Computed values

Ba (Im-3m) by HSE06 => elastic modulus C33 11.3 GPa, elastic modulus C44 10.1 GPa, elastic modulus C66 10.1 GPa [observed: C44 = 9.5 GPa (single crystal)]
Y3Fe5O12 (Ia-3d) by PBE+D3 => optical permittivity ε_opt 9.65 [observed: electronic permittivity = 5 (garnet, approximate value)]
GaP by LDA => static k value 12 [observed: static permittivity = 11.1 (zincblende, 300 K)]
delafossite CuFeO2 by PBE+U (remark: without LO-TO splitting) => highest optical phonon frequency at Γ 639 cm^-1 [observed: highest zone-centre phonon = 692 cm⁻¹ (delafossite 3R rhombohedral, single crystal, 300 K, polarized micro-Raman)]
BeAlSiO4(OH) (P21/c) by B3LYP => static k value 7 [observed: static permittivity = 6.64 (a mean over directions, by parallel-plate capacitance, on a single crystal)]
α-WCl6 by BEEF-vdW, with its ensemble's spread => ΔE_f -1.0 eV per atom [observed: formation enthalpy = -593.7 kJ/mol, or -0.879 eV/atom (298.15 K)]
beta-HfB2O5 by optB86b-vdW => length of lattice vector a 4.390 angstrom, lattice parameter b 6.927 angstrom, c-axis length 8.994 angstrom, angle between the a and c axes 90.76 deg [observed: a = 4.384, b = 6.905, c = 8.973 Å (X-ray diffraction, on the paper's own axes)]
Re2C (P63/mmc) by optB86b-vdW => effective isotropic shear modulus μ 271 GPa, E_iso 667 GPa, aggregate Poisson's ratio 0.231, elastic modulus C11 738 GPa, elastic modulus C12 231 GPa, elastic modulus C13 211 GPa
scacchite (MnCl2) (R-3m) by RPBE => spin magnetic moment of Mn 4.42 Bohr magnetons
fluorite-type SrCl2 by r2SCANh => calculated energy gap 6.6 eV [observed: band gap = 7.5 eV]
BaTi5O11 (P21/c) by HSE06+D3 (remark: of the electrons alone, at long wavelengths) => optical index n 2.22, Δn 0.0624
cubic GeTe (Fm-3m) by HSE06 => calculated energy gap 0.4 eV [observed: GeTe (R3m): optical gap = 0.8 eV (crystalline, approximate absorption edge, probably Burstein-shifted above the true gap)]
antiferroelectric orthorhombic PbHfO3 by r²SCAN (remark: of the electrons alone, at long wavelengths) => optical index n 2.34, Δn 0.0424
BaGd2ZnO5 (Pnma) by GGA-PBEsol => optical permittivity ε_opt 4.92
alpha-KNO3 (Pnma) by r2SCANh => static k value 4 [observed: static permittivity = 5 (293 K)]
PbCu2O2 (C2/c) by BEEF-vdW => length of lattice vector a 8.356 angstrom, lattice parameter b 8.580 angstrom, c-axis length 6.142 angstrom, angle between the a and c axes 132.07 deg [observed: a = 8.223, b = 8.289, c = 6.015 Å (diffraction, on the paper's own axes)]
K2Mo3O10 (C2/c) by PBE+U => optical permittivity ε_opt 3.06
ScCl3 (R-3) by vdW-DF3-opt2 => length of lattice vector a 6.323 angstrom, c-axis length 17.444 angstrom [observed: a = 6.39, c = 17.82 Å (DO5)]
orthorhombic K2SO4 by optB86b-vdW => calculated direct gap E_g^dir 5.58 eV
K2ReH9 (P-62m) by B3LYP => calculated energy gap 6.8 eV
monoclinic HfO2 (P21/c) by r2SCAN0 => calculated energy gap 6.9 eV [observed: band gap = 5.7 eV (monoclinic)]
cubic spinel CdCr2O4 by r²SCAN (remark: in its own antiferromagnetic order) => magnetic moment 0.0 Bohr magnetons per atom
calomel (HgCl), on the r2SCAN+rVV10 structure by CAM-B3LYP => calculated energy gap 6.0 eV [observed: band gap = 3.5 eV]
Sm2Mn3Sb4S12 (C2/m) by rev-vdW-DF2 => ΔE_f -0.9 eV per atom